Simulation summary

1. L10 PdPt: DFT-PBEsol volume 14.7 Å³ per atom
2. SrCdZnAs2 [P3m1], +1% biaxial strain in the (0001) plane: SevenNet-l3i5 (machine-learned potential) lowest optical phonon at the zone centre (negative if imaginary) 58.74 cm⁻¹
3. CoFe [Pm-3m]: revPBE magnetic moment 2.28 μB per atom; vs experiment: saturation moment per atom 2.42 μB (magnetization)
4. NbTi3C4 [R-3m], +1% biaxial strain in the (0001) plane: DFT (LDA) strain normal to the (0001) plane -0.625 %
5. gallium orthoniobate [Cmmm]: PET-OMat-S (machine-learned potential) bulk modulus 172 GPa
6. Sn3Si3C4Ge2 [P3m1], external pressure of 20 GPa: rSCAN density of states within about 0.4 eV of the Fermi level 0.137 states/eV per atom
7. ZrTiS3Se [P3m1]: rev-vdW-DF2 formation energy -1.47 eV per atom
8. paraelectric lithium metaniobate: DFT-r2SCAN (remark: doubtful: it includes the strain energy of another functional's geometry) formation energy -2.68 eV per atom; vs experiment: LiNbO3 (R3c): formation enthalpy -1338 kJ/mol, or -2.774 eV/atom
9. silver thioaluminate [P3m1], -1% uniaxial strain parallel to [1-100]: GW (G0W0@PBE) computed band gap 2.77 eV; vs experiment: unstrained AgAlS2 (I-42d): band gap 3.13 eV (single crystal, room-temperature gap)
10. SnSiO4 [R-3m]: DFT-r2SCAN lattice constant a 5.741 Å, lattice constant c 28.09 Å, density 2.619 g/cm³, mean distance to the nearest neighbour 1.682 Å, shortest distance from O to its first shell of neighbours 1.606 Å, longest distance from O to its first shell of neighbours 1.909 Å
11. titanium monosilicide [Cmmm]: DFT (LDA) density of states within about 0.2 eV of the Fermi level 0.520 states/eV per atom
12. Ba2MnNiO6 [P4/mmm], +0.5% uniaxial strain parallel to [110]: DFT-PBE lattice constant a 3.938 Å, lattice constant c 8.039 Å, density 6.450 g/cm³, mean distance to the nearest neighbour 2.112 Å, shortest distance from O to its first shell of neighbours 1.904 Å, longest distance from O to its first shell of neighbours 1.969 Å